compound  symmetry  case  functional  calculated lowest direct band-gap energy E_dir [eV]  measured
indium aluminum phosphide InAlP2  P3m1  constrained to the GaAlP2 lattice  GW (G0W0@PBEsol)  2.677  Al0.5In0.5P (alloy, F-43m): smallest direct gap = 2.61 eV (film, 6e+17 carriers per cm³, p-type cladding layer in laser structure, photoreflectance)
Mg3PAs  Cmme  -  r2SCAN  0.983  -
Cd2Mg6S5Se3  P3m1  +3% biaxial strain in the (0001) plane  PBE0@PBE  3.056  -
Ba2ZnAsBi  Ima2  +2.4% uniaxial strain along [100]  HSE06@PBE  0.839  -
calcium tantalum niobium oxide CaTaNbO6  F-43m  -  PBE  1.837  -
zincblende HfC  -  -  PBEsol  0.186  -
lead titanium oxide PbTiO3  R3m  +1% axial strain in the [0001] direction  GW (G0W0@PBE)  3.831  -
Ba8P4OH2  I4/mmm  -  revPBE+D3(BJ)  0.738  -
mercury cadmium selenide HgCdSe2  P3m1  1 GPa  LAK  0.243  -
W2Mo2Se3STe4  -  sheet, +1.5% biaxial strain in its plane  HSE06@PBE  1.577  -
BeBr2  Ibam  -2.4% uniaxial strain along [001]  PBE+D3(BJ)  5.531  -
NiTa2P3F3  Cm  -  r2SCAN+rVV10  0.450  -
tin oxide SnO2  C2/c  -  HSE06@PBE  2.256  SnO2 (P42/mnm): band gap = 3.5 eV (n-type electrode)
GaSBr  -  sheet  HSE06  2.506  -
Sr2InTaO6  C2/m  +3% biaxial strain in the (100) plane  HSE06@PBE  5.277  unstrained Sr2InTaO6 (P21/c): band gap = 3.84 eV (powder, diffuse reflectance)
Ba3ZrPb2O9  P-3m1  -  r2SCAN  1.507  -
tin platinum sulfide SnPtS4  P2/m  +1% equibiaxial strain in (001)  HSE06@PBE  1.743  -
wurtzite AlN  -  -  revPBE  4.115  band gap = 6.02 eV (298 K, direct)
KRbGe2O3  R-3m  constrained to the KRbSn2O3 lattice  HSE06@PBE  1.964  -
hafnium zirconium titanium oxide Hf2ZrTiO8  P2  -  GW (G0W0@PBE)  4.754  -
NaCl-type TlBr  -  -  PBE  2.245  TlBr (Pm-3m): smallest direct gap = 3.05 eV (optical)
SiO2  C2  -  HSE06@PBE  7.484  SiO2 (P42/mnm): optical gap = 8.75 eV (single crystal, 290 K, optical absorption threshold)
Cu2AlGaO4  Imm2  -1% biaxial strain in the (001) plane  r2SCAN  1.984  -
BiInS2Te  Imm2  -  HSE06  1.979  -